DFT results

- Pb2ZrTiO6 [P4/mmm]: SevenNet-0+D3(BJ) (machine-learned potential) volume per atom 14 Å³ per atom
- pyrochlore Sc2Si2O7 [Fd-3m]: MACE-MPA-0 (machine-learned potential) volume per atom 9 Å³ per atom [measured: Sc2Si2O7 (C2/m): volume 11.47 Å³/atom (diffraction)]
- tetragonal Y2Pd3ZnSi4 (yttrium palladium zinc silicide) [P-4m2], +1% equibiaxial strain in (001): OFR2 volume per atom 17 Å³ per atom
- tetragonal YInOSe2 [P4/nmm]: PBEsol volume per atom 21 Å³ per atom
- tetragonal intermetallic SrMg2Hg2 [I4/mmm], +2.4% equibiaxial strain in (100): MACE-MPA-0 (machine-learned potential) volume per atom 27 Å³ per atom
- orthorhombic intermetallic Y6AgIn5 [Cmmm]: r²SCAN volume per atom 26 Å³ per atom
- monoclinic PbScAuSe3 (lead scandium gold selenide) [P2_1/m]: PBEsol volume per atom 23 Å³ per atom
- tetragonal intermetallic TaTi5Co2 [P-4m2]: PET-OMat-S (machine-learned potential) volume per atom 15 Å³ per atom
- CuCNS [P63mc]: LDA volume per atom 16 Å³ per atom [measured: CuCNS (Pbca): volume 16.53 Å³/atom (diffraction)]
- trigonal CsMnOsO6 (cesium manganese osmium oxide) [P-31m]: CHGNet 0.3.0 (machine-learned potential) volume per atom 17 Å³ per atom
- hexagonal Ti2Sb (titanium antimonide) [P6_3/mmc]: SCAN volume per atom 18 Å³ per atom
- tetragonal intermetallic HfCo2Ni2Al3 [P-4m2]: r²SCAN volume per atom 13 Å³ per atom